Simulation summary

Compound & Symmetry & System & Functional & Remark & Result & measured \\
\hline
cubic Ca6SnO8 & Fm-3m, cubic & - & DD-RSH-CAM with spin-orbit coupling & - & theoretical VBM–CBM gap 6.5 eV & - \\
rhombohedral Nb4Ru & R-3m, rhombohedral & (10-17) surface plane & DFT-r2SCAN & - & surface energy 2.7 J/m² & - \\
tetragonal ZrGeO4 & I4_1/a, tetragonal & (101) surface plane & DFT-r2SCAN & - & r²SCAN adsorption energy E_ads of molecularly adsorbed H2 -0.21 eV & - \\
RuRh5 & Cmmm & - & DFT-r2SCAN & - & theoretical density 12.46 g/cc; energy relative to competing phases 13 meV per atom; cohesive energy of the solid 5.57 eV/atom; DOS at the Fermi level 1.10 per eV per atom & - \\
AgMg2GaTe4 & I-42m & interstitial K & the study of a defect (r2SCAN+rVV10, against HSE06's band edges, with one trapped carrier's self-interaction removed) & - & energy of formation of the defect with the Fermi energy at the gap centre, in the growth limit that favours it 2.16 eV; formation energy of the interstitial with the Fermi level at midgap, referenced to the pure element 0.01 eV & - \\
orthorhombic C4N6 & Cmce, orthorhombic & - & DFT-r2SCAN & - & mean atomic volume 15 Å3/atom & volume 14.21 Å³/atom (150 K, diffraction) \\
monoclinic La24BiGa7O48 & Cm, monoclinic & - & r2SCAN, harmonic & - & r2SCAN frequency of the lowest optical mode at Γ (negative values denote imaginary frequencies) -34 cm^-1; largest vibrational wavenumber at the Brillouin-zone centre (r2SCAN, LO shift omitted) 649 cm^-1; DFT (r2SCAN) frequency of the lowest-lying period-doubling lattice mode (imaginary taken as negative) -41 cm^-1; frequency of the most unstable phonon mode from r2SCAN (negative, or 0 if all modes are stable) -41 cm^-1; highest frequency in the r²SCAN phonon dispersion 650 cm^-1 & - \\
Sc2TiIr5B2 & P4/mbm & (311) surface & DFT-r2SCAN & - & WF 4.4 eV & - \\
orthorhombic La6ZnSi2 & Immm, orthorhombic & - & DFT-r2SCAN & - & net spin moment 0.0 μB/atom & - \\
monoclinic Ba7Bi4O & C2/m, monoclinic & - & r2SCAN+rVV10 & - & theoretical density 5.74 g/cc; energy relative to competing phases 110 meV per atom; cohesive energy of the solid 3.77 eV/atom & - \\
tetragonal Ag2InGaTe4 & I-4, tetragonal & - & r2SCAN+rVV10 & - & shear modulus 15 GPa; Young modulus 41 GPa & - \\
orthorhombic NbGaSi & Cmcm, orthorhombic & (010) surface plane, slab: large & the study of adsorption in HSE06+D4 (starting from r2SCAN's structures) & - & O adsorption energy (HSE06+D4) -0.235 eV & - \\
triclinic Ba16GaAl31O64 & P1, triclinic & - & DFT-r2SCAN & - & theoretical density 4.11 g/cc; energy relative to competing phases 2 meV per atom; cohesive energy of the solid 6.23 eV/atom & - \\
orthorhombic Hf3GaC & Cmcm, orthorhombic & - & DFT-r2SCAN & - & mean atomic volume 17 Å3/atom & - \\
orthorhombic Ag3CuCl4 & Pmn2_1, orthorhombic & - & derived from HSE06, and from the study of self-trapping (r2SCAN, with the carrier's self-interaction removed), with any spin-orbit correction & - & theoretical band gap (including any spin-orbit correction) minus the self-trapped hole level depth 1.44 eV & - \\
orthorhombic W2CoB2 & Immm, orthorhombic & (112) surface plane & DFT-r2SCAN & on (112), with the saddle 0.53 eV below the gas & H2 dissociation barrier starting from the gas-phase molecule at the r2SCAN level 0 eV & - \\